When ordered Ge0.7Sn0.1Si0.2 in No. 44 is calculated with PET-OMat-S (machine-learned potential), the VRH shear modulus G is 41.31 GPa, the E_VRH is 100.1 GPa, the ω_max(Γ) of the simulation cell is 369.2 cm-1, the alloy formation enthalpy from the Cm parent compounds Ge7Si3 and Ge7Sn3 is 19.48 meV atom⁻¹, the Poisson's ratio (Voigt–Reuss–Hill average) is 0.211 and the Vickers hardness (empirical model) is 6.238 GPa.
We ran GGA-PBE on a neutral Li interstitial in BiFe2AlO6 in R3 (40-atom cell) and found that its largest displacement of a host atom is 0.336 Å.
We ran r2SCAN meta-GGA on a neutral Nb vacancy (VNb) in TiNbB4 in No. 191 (24-atom simulation cell) and found that its D(E) averaged from about 0.4 eV below to about 0.4 eV above EF is 0.166 states/eV per atom.
When ordered PbS0.5Se0.5(11-20) in No. 166 (8.5 Å thick) is calculated with WC, the E_vac − E_VBM is 4.67 eV.
We ran GGA-PBEsol on a (0001) film of Rh3Si2 (about 10 Å thick, with Pt for the outermost Rh) and found that its D(E) averaged from about 0.2 eV below to about 0.2 eV above EF is 0.277 states/eV per atom.
When the (001) surface of CoFe in Imma (15.9 Å film) is calculated with SevenNet-l3i5 (machine-learned potential), the surface energy σ is 2.55 J m⁻².
We ran GGA-PBEsol on a Cl dopant on a Se site (ClSe) (site 1 of 2) in ordered MgS0.5Se0.5 in No. 160 (1 out of 8) (remark: doubtful) and found that its substitution energy is 1.14 eV.
When TiNbO4 in No. 119 is calculated with HSEsol, the magnetic moment is 0.15 μB per atom.
In the lab, La2O3 (P-3m1) shows a = 3.935, c = 6.128 Å. We ran GGA-PBEsol on hexagonal La2O3 and found that its length of lattice vector a is 3.906 Å and its cell parameter along the c axis is 6.040 Å.
When Be2Cd3S4Te(100) in No. 119 (3.9 Å thick) is calculated with r2SCAN+D3(BJ), the electron affinity is 2.85 eV.
We ran r2SCAN meta-GGA on ThCu2Si2(100) in No. 139 (6.1 Å thick) and found that its surface energy σ is 1.74 J m⁻².
Experimentally, CaF2 (Fm-3m) has a volume of 13.50 Å³/atom (100 K, diffraction). When CaF2 in Pnma is calculated with r2SCAN meta-GGA, the volume is 12.3 Å³ per atom.
We ran HSE06@PBE on CdSnO3(001) in No. 12 (7.0 Å thick) and found that its electron affinity is 6.20 eV.
As measured, Sb2Se3 (Pnma) has an electron affinity of 4.15 eV. We ran DFT-LDA on a sheet of Sb2Se3 in Pnma (1 layer) and found that its electron affinity is 4.70 eV.
We ran rSCAN on Sn3Si5C4 in Pm and found that its theoretical band gap Eg is 0.00 eV.
When the (11-20) surface of ScIn3C3 in P-6m2 (9.5 Å film) is calculated with GGA-PBEsol, the WF is 3.60 eV.
Experimentally, Se (P3121) has a = 4.366, c = 4.954 Å (hexagonal A8). We ran GGA-PBEsol on Se in No. 152 and found that its length of lattice vector a is 4.037 Å and its cell parameter along the c axis is 5.128 Å.
We ran r2SCAN meta-GGA on the neutral Cu self-interstitial (Cu_i) in Cu2Al3 in No. 164 (45-atom simulation cell) and found that its largest displacement of a host atom is 0.076 Å.
When pseudobrookite-type Ti3O5(001) (5.0 Å thick) is calculated with GGA-PBEsol, the magnetic moment is 0.00 μB per atom.
When Sc3GaBAlN6 in No. 8 is calculated with MACE-MPA-0 (machine-learned potential) (remark: doubtful: the cell and its end members may not have kept one structure), the alloy formation enthalpy from the Cm parent compounds Sc3Ga2AlN6 and Sc3B2AlN6 is 46.39 meV atom⁻¹.
When WSeS in No. 8 is calculated with PBE+D3(BJ), the ω_max(Γ) of the simulation cell is 411.5 cm-1 and the alloy formation enthalpy from the R3m parent compounds WS2 and WSe2 is -1.494 meV atom⁻¹.
As measured, bulk MgO (Fm-3m) has a band gap of 7.7 eV (approximate). When rock-salt MgO(001) (12.6 Å thick) is calculated with HSE06 hybrid DFT, the theoretical band gap Eg is 5.00 eV.
When a C dopant on a N site (CN) in hexagonal antiperovskite NaBa3N (1 out of 6) is calculated with GGA-PBEsol, the D(E) averaged from about 0.4 eV below to about 0.4 eV above EF is 0.757 states/eV per atom.
When thortveitite-type Mg2As2O7(110) in No. 12 (15.5 Å thick) is calculated with HSE03, the electron affinity is 3.92 eV.
When a sheet of WMoTeSe3 is calculated with PET-OMAD-S (machine-learned potential), the ΔHf is -0.45 eV/atom.
We ran PET-OMAD-S (machine-learned potential) on A-type Lu2O3(0001) (11.4 Å thick) and found that its surface energy σ is 0.35 J m⁻².
In the lab, bulk RbH (Fm-3m) shows an optical gap of 4.91 eV (at an unstated temperature, by optical transmission). We ran GGA-PBEsol on rock-salt RbH(001) (11.9 Å thick) and found that its theoretical band gap Eg is 2.78 eV.
We ran HSE06@PBE on a neutral S vacancy (VS) in SrMg2CS in No. 156 (30-atom simulation cell) and found that its theoretical largest energy gap near the Fermi level is 1.811 eV and its theoretical E_LUMO − E_HOMO is 1.811 eV.
We ran PBE+D3(BJ) on Sb substituting for Mo in WMoS4 in P-6m2 (under -3% of biaxial strain in the (0001) plane, 1 in 4) (remark: doubtful: the moment doesn't fit the electron count, so bands are partly filled on this k-mesh) and found that its total magnetic moment per cell is 0.626 μB and its largest local magnetic moment (spin contribution) is 0.099 μB.
Measurements on CrN (cubic, Fm-3m) find a formation enthalpy of -124 kJ/mol. We ran PET-OMat-S (machine-learned potential) on CrN in No. 187 and found that its ΔHf is -0.60 eV/atom.
When ReSb4 in No. 2 is calculated with GGA-PBEsol (remark: without LO-TO splitting), the ω_max(Γ) is 219 cm-1.
When a 2D sheet of BiInSb2Te6 in No. 8 (number of layers: 1) is calculated with DFT-LDA (remark: doubtful), the E_vac − E_VBM is 5.20 eV.